K2Cd3Te4 (P42/nnm) was studied in r2SCAN+rVV10, where its mean atomic volume equals 34 Å³/atom. Within r2SCAN+U, Mn7O8(AsO4) (F-43m) is found to have a mean atomic volume of 11 Å³/atom. BaSF (C2/m) was studied in DFT-PBE, where its mean atomic volume equals 23 Å³/atom. As measured, it has a volume of 22.68 Å³/atom (293 K, diffraction). Within r2SCAN+rVV10, LiHSe (Ama2) is found to have a mean atomic volume of 18 Å³/atom. LiScAl2O5 (Cmcm) was studied in DFT (r2SCAN), where its mean atomic volume equals 9 Å³/atom. AgCo2F6 (C2/m) was studied in r2SCAN+U, where its mean atomic volume equals 13 Å³/atom. Cs3SbS4 (I-43m) was studied in r2SCAN+rVV10, where its mean atomic volume equals 36 Å³/atom. Experimentally, Cs3SbS4 (Pnma) has a volume of 36.21 Å³/atom (298 K, diffraction). Within DFT (r2SCAN), Ce3O5F2 (R-3m) (non-spin-polarized) is found to have a mean atomic volume of 13 Å³/atom.